Na2Cu2(P2O7)F2 (C2/c): theory against experiment

Volume
- calculated, r2SCAN+U: 11.61 Å³/atom
- calculated, DFT-r2SCAN: 11.59 Å³/atom
- lab: 11.61 Å³/atom (120 K, diffraction)